Calculated properties

Q: What does vdW-DF give for tetragonal hafnium tantalum carbide HfTaC2 (space group P-4m2) (-2% biaxial strain in the (100) plane)?
A: The cell volume per atom is 15.0 Å³ per atom.

Q: What does rev-vdW-DF2 give for rhombohedral PbGeBiAs (space group R3m)?
A: The lattice constant a is 3.668 Å, the c-axis lattice parameter is 29.88 Å, the ρ is 8.065 g cm⁻³, the mean NN distance is 2.678 Å, the minimum first-shell coordination distance d_min of Ge is 2.448 Å and the distance from Ge to its farthest first-shell neighbor is 2.448 Å.

Task: estimate the PBE+D3(BJ) result for trigonal GeSi3C3Sn (space group P3m1) (+1.6% uniaxial strain along [11-20]).
Answer: DOS within ~0.2 eV of E_F 0.113 states/eV per atom, strain-induced change in total energy 2.364 meV atom⁻¹ and uniaxial stress (tension positive) 3.431 GPa

Task: estimate the AM05 result for KCoF3 (space group P4/mmm) (-2% uniaxial strain along [100]).
Answer: calculated bandgap energy 0.00 eV

Q: What does DFT (PBEsol) give for orthorhombic cadmium gallium selenide CdGa2Se4 (space group Aem2)?
A: The energy per atom referenced to the I-4 atomic arrangement is 17.32 meV atom⁻¹.

Task: estimate the PET-OMat-S (machine-learned potential) result for zincblende AlP (+1.6% biaxial strain in the (001) plane).
Answer: cell volume per atom 21.2 Å³ per atom

Q: What does LAK give for rhombohedral GaInPSb (space group R3m) (-1.6% uniaxial strain along [0001])?
A: The cell volume per atom is 28.4 Å³ per atom.

Task: estimate the rev-vdW-DF2 result for monoclinic MnPS3 (space group C2/m) (-1% biaxial strain in the (001) plane).
Answer: lattice constant a 5.934 Å, unit cell dimension b 10.29 Å, c-axis lattice parameter 6.714 Å, ρ 3.084 g cm⁻³, mean NN distance 2.143 Å and minimum first-shell coordination distance d_min of P 2.039 Å
In experiments on MnPS3 (C2/m), a = 6.083, b = 10.534, c = 6.801 Å (powder XRD refinement, on the paper's own axes).

Q: What does DFT (PBE) give for trigonal molybdenum aluminum nitride MoAlN2 (space group P3m1)?
A: The cell volume per atom is 11.3 Å³ per atom.

Q: What does DFT (PBE) give for trigonal GaBNP (space group P3m1)?
A: The elastic constant C33 is 415.9 GPa, the elastic constant C44 is 84.11 GPa, the Poisson's ratio from the Hill-averaged bulk and shear moduli is 0.201, the hardness (Vickers, empirical estimate) is 17.57 GPa, the longitudinal wave speed c_L in a polycrystal is 8.471 km/s and the shear sound speed (polycrystalline) is 5.183 km/s.

Task: estimate the HSE06+D3(BJ) result for CLYC (Cs2LiYCl6) (at 1.5 GPa).
Answer: calculated bandgap energy 6.33 eV
In experiments on Cs2LiYCl6 (Fm-3m) at ambient pressure, the band gap is 7.5 eV (estimate from optical spectroscopy).

Task: estimate the optB88-vdW result for hexagonal IrCuAl6 intermetallic (space group P-6m2).
Answer: calculated bandgap energy 0.00 eV

Task: estimate the r2SCAN+D3(BJ) result for tetragonal LuOBiS2 (space group P4/nmm).
Answer: arithmetic mean of the Voigt and Reuss shear moduli 31.27 GPa, Young's modulus (Voigt–Reuss–Hill average) 82.23 GPa, elastic constant C11 165.6 GPa, elastic constant C12 65.77 GPa, elastic constant C13 36.37 GPa and elastic constant C33 94.52 GPa

Task: estimate the DFT-LDA result for an atomically thin sheet of Cu2TeS4.
Answer: electron affinity 5.57 eV

Q: What does r2SCAN meta-GGA give for cubic Rb2KAsF6 (space group Fm-3m) (+2.25% shear strain between [001] and [110])?
A: The mean NN distance is 2.314 Å, the minimum first-shell coordination distance d_min of F is 2.047 Å and the distance from F to its farthest first-shell neighbor is 2.047 Å.

Task: estimate the PBE+D3(BJ) result for orthorhombic W2S3Te (space group Imm2) (+2.4% biaxial strain in the (010) plane, other dimensions held).
Answer: directionally averaged hole effective mass (harmonic mean) 0.778 m_e, strain-induced change in total energy 16.77 meV atom⁻¹ and mean biaxial stress (tension positive) 5.600 GPa

Q: What does SevenNet-0+D3(BJ) (machine-learned potential) give for gamma-GaSe (space group R3m)?
A: The minimum optical phonon frequency ω_min at the Γ point (imaginary modes negative) is 40.28 cm^-1.

Task: estimate the optB88-vdW result for rhombohedral GeSnN2 (space group R-3m).
Answer: cell volume per atom 13.7 Å³ per atom

Task: estimate the r2SCAN meta-GGA result for TiPdSi2 (space group Pmc21) (-3.6% uniaxial strain along [001]).
Answer: calculated bandgap energy 0.00 eV

Task: estimate the r2SCAN meta-GGA result for InSb (space group P4/mmm).
Answer: DOS within ~0.2 eV of E_F 0.540 states/eV per atom

Q: What does DFT (PBEsol) give for hexagonal mercury sulfide HgS (space group P6_3mc)?
A: The ρ is 7.538 g cm⁻³, the mean NN distance is 2.552 Å, the lattice constant a is 4.170 Å, the c-axis lattice parameter is 13.61 Å and the ⟨d⟩ from the Hg site to its 4 NNs is 2.553 Å.
When HgS (phase not stated) is measured, the density is 7.73 g/cm³.

Q: What does DFT (PBE) give for orthorhombic Ti2GaAl intermetallic (space group Pmmm) (+2% biaxial strain in the (001) plane, other dimensions held)?
A: The mean NN distance is 2.811 Å, the minimum first-shell coordination distance d_min of Ga is 2.813 Å and the distance from Ga to its farthest first-shell neighbor is 2.881 Å.

Task: estimate the r2SCAN+rVV10 result for BaFe2TiO6 (space group R3).
Answer: calculated bandgap energy 1.48 eV

Q: What does LAK give for CsSrF3 (space group R-3c)?
A: The cell volume per atom is 21.5 Å³ per atom.

Q: What does DFT-LDA give for tetragonal potassium gallium fluoride KGaF4 (space group I-4m2)?
A: The directionally averaged hole effective mass (harmonic mean) is 3.373 m_e, the arithmetic mean of the Voigt and Reuss shear moduli is 13.26 GPa, the Young's modulus (Voigt–Reuss–Hill average) is 35.59 GPa, the elastic constant C11 is 53.36 GPa and the elastic constant C12 is 43.43 GPa.

Task: estimate the WC result for trigonal Ni2In3 intermetallic (space group P-3m1) (+0.5% biaxial strain in the (11-20) plane).
Answer: calculated bandgap energy 0.00 eV

Task: estimate the WC result for ZrW5N6 (space group P-31m) (+1% uniaxial strain along [1-100]).
Answer: DOS within ~0.4 eV of E_F 0.434 states/eV per atom

Task: estimate the PET-MAD-S 1.6 (machine-learned potential) result for HfSiO4 (space group I41/amd) (+1.2% uniaxial strain along [100]) (remark: without LO-TO splitting).
Answer: highest phonon wavenumber at q = 0 (without LO–TO splitting) 993 cm^-1
In experiments on unstrained HfSiO4 (I41/amd), the highest zone-centre phonon is 1022 cm⁻¹ (powder, Raman spectroscopy).

Task: estimate the r2SCAN meta-GGA result for orthorhombic hafnium titanium tantalum nitride HfTi2Ta3N6 (space group Pmm2) (-0.75% uniaxial strain along [001]).
Answer: cell volume per atom 10.4 Å³ per atom

Q: What does HSE06 hybrid DFT give for tetragonal magnesium tin oxide MgSn3O4 (space group P4mm)?
A: The calculated bandgap energy is 1.71 eV.

Task: estimate the r2SCAN meta-GGA result for orthorhombic TaNb2AsO10 (space group Amm2).
Answer: heat of formation -2.42 eV atom⁻¹

Q: What does DFT-LDA give for trigonal S (space group P3_121)?
A: The ρ is 2.555 g cm⁻³, the mean NN distance is 2.086 Å, the c-axis lattice parameter is 4.435 Å and the ⟨d⟩ from the S site to its 2 NNs is 2.086 Å.
When S (octahedral (orthorhombic), Fddd) is measured, the density is 2.07 g/cm³ (273 K).